We ran DFT-PBEsol on double perovskite K2LiAlH6 (+1.6% biaxial strain in the (001) plane, other dimensions held) (remark: without LO-TO splitting) and found that its highest-frequency Γ mode without LO–TO splitting is 1451 cm^-1.
When CePtIn3 (I4mm) is calculated with MACE-MPA-0 (machine-learned potential), the volume per atom is 24.7 Å³ per atom.
Experimentally, unstrained V2O5 (Pmmn) has a smallest direct gap of 2.3 eV (powder, diffuse reflectance). We ran rVV10 on vanadia (V2O5) (P-1) (-2% uniaxial strain along [100]) (remark: doubtful) and found that its theoretical lowest direct band-gap energy E_dir is 1.813 eV.
When TaCo3S4 (P-43m) is calculated with BEEF-vdW (remark: not the ground state), the net magnetic moment μ is 0.75 μB per atom.
When La2Fe2Al2C (C2/m) is calculated with DFT (r2SCAN), the volume per atom is 19.1 Å³ per atom.
When Ag2CrO2 (P-3m1) is calculated with DFT (r2SCAN), the min. optical phonon freq. at Γ (imag. as negative) is 44.02 cm^-1.
When GaAlNAs (Cc) is calculated with PET-OMat-S (machine-learned potential), the θ_D from elastic constants is 474.5 K.
We ran DFT (LDA) on TlK2InCl4 (P2/m) and found that its volume per atom is 28.7 Å³ per atom.